Simulation summary

Within PBEsol, tetragonal Cr$_4$ZnGa (P4/nmm) (remark: not the ground state; doubtful) is found to have a DOS within ~0.4 eV of E$_F$ of 0.681 states/eV per atom, a G$_{VRH}$ of 91.49 GPa, a VRH Young's modulus of 234.8 GPa, a single-crystal elastic constant C11 of 310.6 GPa, a single-crystal elastic constant C12 of 128.7 GPa and a single-crystal elastic constant C13 of 123.0 GPa.
An atomically thin sheet of aluminium monoselenide was studied in r2SCAN, where its ionisation energy equals 6.04 eV.
Within HSE06+D3(BJ), N (R-3c) (+3.6% shear strain between [1-100] and [11-20]) is found to have a theoretical band gap of 9.35 eV. In experiments on N2 (Pa-3), the optical gap is 8.5 eV (film, 6 K, VUV absorption).
Within HSE06+BSE, Si2H4O2SSe (Pc) (at 2 GPa) is found to have an exciton binding energy (lowest direct state) of 1.310 eV, a photon energy of the first optically allowed exciton resonance of 3.918 eV and a refractive index n at 589 nm with electron-hole interaction of 2.258.